- Nb2S5 in I4/mmm, no. 139: SevenNet-l3i5 (machine-learned potential) (remark: doubtful: it relaxed to a cell whose proportions differ from the given one's by over 8%) elastic stiffness constant C44 7.94 GPa
- B2 ZnLa: r²SCAN elastic stiffness constant C44 37.10 GPa, Poisson's ratio (Voigt–Reuss–Hill average) 0.267, longitudinal acoustic velocity (polycrystalline average) 3.651 km s⁻¹, transverse elastic wave velocity in the polycrystal 2.059 km s⁻¹, elastic Debye temperature θ_D 228.8 K
- BaCd2PSb in P3m1: MACE-MPA-0 (machine-learned potential) elastic stiffness constant C44 21.41 GPa
- Cr in Im-3m: GGA-PBEsol (remark: doubtful) elastic stiffness constant C44 106.4 GPa, Poisson's ratio (Voigt–Reuss–Hill average) 0.296, longitudinal acoustic velocity (polycrystalline average) 7.713 km s⁻¹, transverse elastic wave velocity in the polycrystal 4.154 km s⁻¹, elastic Debye temperature θ_D 617.3 K; vs experimental value: C44 100.8 GPa (bcc, single crystal, 298 K, adiabatic), Poisson's ratio 0.21 (bcc), longitudinal speed of sound 6.65 km/s (isotropic), transverse speed of sound 3999 m/s (bcc, polycrystal), Debye temperature 630 K (compiled low-temperature limit)
- InGaAlN3 in P3m1: PET-MAD-S 1.6+D3(BJ) (machine-learned potential) elastic stiffness constant C44 71.28 GPa, Poisson's ratio (Voigt–Reuss–Hill average) 0.289, estimated Vickers hardness (empirical correlation) 13.35 GPa, longitudinal acoustic velocity (polycrystalline average) 7.216 km s⁻¹, transverse elastic wave velocity in the polycrystal 3.933 km s⁻¹, elastic Debye temperature θ_D 566.1 K
- In3Ga2P5 in R3m, no. 160: GFN1-xTB (tight binding) elastic stiffness constant C44 27.41 GPa
- Hg5S4Te in I-4m2: PET-MAD-S 1.6 (machine-learned potential) elastic stiffness constant C44 19.19 GPa, Poisson's ratio (Voigt–Reuss–Hill average) 0.381, longitudinal acoustic velocity (polycrystalline average) 3.007 km s⁻¹, transverse elastic wave velocity in the polycrystal 1.319 km s⁻¹, elastic Debye temperature θ_D 146.3 K
- hcp Fe: PET-MAD-S 1.6 (machine-learned potential) elastic stiffness constant C44 135.5 GPa